Calculated properties

[PBEsol] Ge1 Pt1 Si1 V1 [Pm]: average V-site bond length (10 nearest neighbors) = 2.675 Å
[PBE] As1 Ga1 P1 Tl1 [P3m1] (remark: doubtful): DOS within ~0.2 eV of E_F = 0.040 states/eV per atom
[PBE] HfSnSe2Te2, sheet, +2% uniaxial strain in its plane, at right angles to a shortest lattice vector: DOS within ~0.2 eV of E_F = 0.254 states/eV per atom, ΔE vs. the undeformed cell = 2.487 meV/atom, uniaxial membrane stress (negative in compression) = 0.794 N/m
[PBEsol] B1 Ga1 P2 [R3m], keeping the AlBP2 lattice: average nearest-neighbor distance = 2.080 Å, average Ga-site bond length (4 nearest neighbors) = 2.283 Å
[PBE] Ge5Si3 [P3m1], at 1.5 GPa: computed minimum vertical band gap = 0.416 eV
[PBEsol] As5 In6 P1 [Cm], biaxially strained by -4.5% in the (100) plane, cell otherwise fixed (remark: doubtful: the gap is so narrow that the bands may be crossed or inverted): computed minimum vertical band gap = 0.120 eV
[r²SCAN] Cd1 Mo1 O6 Te1, isolated sheet, in-plane uniaxial ε = -1.5%, ⊥ shortest lattice translation: ionisation energy = 8.33 eV
[LDA] C1 Ge1 O1 Sn1 [P3m1]: atomic volume = 13.7 Å³/atom
[PBE] Ge1 Pt2 Si1 [P21/m]: density = 12.60 g/cm³, average nearest-neighbor distance = 2.463 Å, lattice parameter a = 5.742 Å, b = 3.673 Å, lattice constant c = 6.133 Å, ∠(a, c) of the conventional cell = 90.27 degrees
[PBE] Co1 Ni2 Pt1 Si4 [P21/m]: atomic volume = 12.9 Å³/atom
[PET-OMat-S (machine-learned potential)] Mo1 Sn2 [P6222] (remark: without LO-TO splitting): highest Γ-point phonon frequency = 200 1/cm
[r²SCAN] hexagonal LiZnSb, under 3 GPa: lattice parameter a = 4.349 Å, lattice constant c = 7.033 Å, density = 5.594 g/cm³, average nearest-neighbor distance = 2.686 Å, d_min(Sb–first shell) = 2.643 Å, longest center-to-vertex distance in the Sb coordination polyhedron = 3.209 Å [expt.: LiZnSb (GaGeLi type, P63mc) at ambient pressure: density = 5.222 g/cm³; LiZnSb (P63mc) at ambient pressure: a = 4.428, c = 7.154 Å (powder XRD)]
[Tersoff (force field)] Ge3 Si7 [R3m], (0001) biaxial strain, ε = -1.5%: ΔE vs. the undeformed cell = 6.159 meV/atom, avg. in-plane stress (+ = tension) = -3.225 GPa
[r²SCAN] Mn3 O1 Pt1 [P-4m2], uniaxially strained by -0.8% along [110]: computed VBM–CBM gap = 0.00 eV
[PBE+D3(BJ)] Pt2 S1 Se7 Ta2 [Pm]: atomic volume = 20.6 Å³/atom
[PBE] C5 Si4 Sn1 [R3m], (0001) biaxial strain, ε = +4.5%: lattice parameter a = 3.338 Å, lattice constant c = 39.03 Å, density = 3.851 g/cm³, average nearest-neighbor distance = 1.925 Å, d_min(C–first shell) = 1.861 Å, longest center-to-vertex distance in the C coordination polyhedron = 2.109 Å
[PBE] Ag1 Zr2 [I4/mmm], uniaxially strained by -1% along [100]: DOS within ~0.2 eV of E_F = 0.661 states/eV per atom, average band velocity magnitude at E_F = 4.007 10⁵ m/s, ΔE vs. the undeformed cell = 0.692 meV/atom, tension-positive uniaxial stress = -0.847 GPa
[HSE06@PBE] LuYAl2O6 [P4/mmm], at 3 GPa: computed VBM–CBM gap = 4.80 eV
[PBE] Fe1 Na2 O4 [Cmcm]: highest spin moment of any atom = 1.180 μ_B
[LDA] Cu [Fd-3m]: DOS within ~0.2 eV of E_F = 0.324 states/eV per atom
[PBE] Cu2 Ga1 O4 Sc1 [P-3m1], (0001) biaxial strain, ε = +3%: lowest optical-branch frequency at the BZ center (negative for an imaginary mode) = 50.34 1/cm
[PBEsol] PbCl2-type YbH2, uniaxially strained by +1% along [100] (remark: 4f levels left out): computed minimum vertical band gap = 3.789 eV
[LDA] RhCu3Al8 [C2], +2.4% biaxial strain in the (001) plane: lattice parameter a = 7.781 Å, b = 6.116 Å, lattice constant c = 7.519 Å, density = 4.838 g/cm³, average nearest-neighbor distance = 2.474 Å, d_min(Al–first shell) = 2.494 Å
[PET-OMat-S (machine-learned potential)] Al6 Co2 Rh1 Ru3 [Cm], (001) biaxial strain, ε = -3.6%: ΔE vs. the undeformed cell = 45.91 meV/atom, avg. in-plane stress (+ = tension) = -17.12 GPa
[LDA] C1 Ge3 [P3m1], under 8 GPa: lattice parameter a = 3.476 Å, lattice constant c = 11.80 Å, density = 6.181 g/cm³, average nearest-neighbor distance = 2.086 Å, d_min(C–first shell) = 1.945 Å, longest center-to-vertex distance in the C coordination polyhedron = 2.082 Å
[PBEsol] Ba1 Cu1 O2 [Cmmm]: computed VBM–CBM gap = 0.00 eV
[LDA] K2 Se5 Sn2 [C2/c]: computed minimum vertical band gap = 0.970 eV
[LDA] defect chalcopyrite HgAl2Te4: atomic volume = 30.9 Å³/atom
[PBEsol] La1 O4 Ta1 [P-4m2], keeping the LuTaO4 lattice: hole effective mass m_h* harmonically averaged over directions = 1.052 mₑ
[rev-vdW-DF2] C1 Si1 [P63/mmc], under 2 GPa: atomic volume = 13.7 Å³/atom [expt.: C1 Si1 (24-layer polytype, R3m) at ambient pressure: volume = 10.37 Å³/atom (diffraction)]
[PBEsol] Ba1 Ca1 Fe2 O6 [P4/mmm], ferromagnetically ordered: computed VBM–CBM gap = 0.00 eV
[rev-vdW-DF2] Ba1 F4 Hg1 [R-3m] (remark: doubtful: it includes the strain energy of another functional's geometry): E_f = -2.69 eV per atom